First-principles data

BaCa$_{2}$MgO in No. 123 by r2SCAN meta-GGA (remark: without LO-TO splitting) -> highest zone-center phonon frequency 239 cm-1
RbScZnBr$_{6}$ in No. 149 by r²SCAN+rVV10 -> volume 33.4 Å³/atom
CaAl2Te2Se2 in Pnc2 by r²SCAN+D4 -> mean electronic relative permittivity 6.046, long-wavelength refractive index (mean over directions) 2.459
SrAl2O4 in C2, -0.75% biaxial strain in the (010) plane by PET-OMat-S (machine-learned potential) -> volume 14.1 Å³/atom; vs experiment: unstrained SrAl2O4 (P21): volume 13.71 Å³/atom (diffraction)
LaAuAl in No. 12 by r2SCAN meta-GGA -> density 7.917 g/cm³, mean distance to the nearest neighbour 2.753 Å, lattice constant a 10.77 Å, lattice constant b 4.630 Å, lattice constant c 6.178 Å, β of the conventional cell 98.94 °
PbIrF6 in R-3 by GGA-PBEsol -> lattice constant c 15.31 Å, density 6.553 g/cm³, mean distance to the nearest neighbour 2.005 Å
Sr$_{2}$AgP in No. 166 by r2SCAN meta-GGA -> computed smallest direct gap 0.836 eV
delafossite CuAlO$_{2}$ in No. 166 by GGA-PBEsol -> mean lattice thermal conductivity at 300 K 61.06 W/(m K), lattice thermal conductivity across the c axis at 300 K 55.81 W/(m K), lattice thermal conductivity along the c axis at 300 K 71.57 W/(m K), mean lattice thermal conductivity at 300 K with a single isotope of each element 61.90 W/(m K); vs experiment: thermal conductivity 3.5 W/(m K) (delafossite, 298 K)
CuInSn in No. 129 by r2SCAN meta-GGA (remark: doubtful) -> energy relative to the F-43m structure 8.34 meV/atom
KHI2 in I4/mcm by GGA-PBEsol -> mean electronic relative permittivity 3.662, long-wavelength refractive index (mean over directions) 1.914, birefringence (extraordinary less ordinary index) -0.307
Cu$_{2}$CdGeSeSTe$_{2}$ in No. 8 by HSE06 hybrid DFT -> volume 25.2 Å³/atom
IrPt in No. 51, lattice fixed to that of CoPt by GGA-PBEsol -> lowest optical phonon at the zone centre (negative if imaginary) 106.7 cm⁻¹
ZnPd$_{2}$Cu in No. 225 by r2SCAN meta-GGA -> density of states within about 0.2 eV of the Fermi level 0.162 states/eV per atom, mean Fermi velocity 10.16 10⁵ m/s
Li2InAlSeS3 in P1, -1.6% biaxial strain in the (001) plane by PET-MAD-S 1.6 (machine-learned potential) -> energy relative to the unstrained cell 1.642 meV/atom, mean in-plane stress, positive in tension -0.761 GPa
LaGaF$_{6}$ in No. 148 by r2SCAN meta-GGA (remark: doubtful) -> mean electronic relative permittivity 1.983, long-wavelength refractive index (mean over directions) 1.408
Fe2BC in Amm2 by HSE06 hybrid DFT -> net magnetic moment 1.60 μB/atom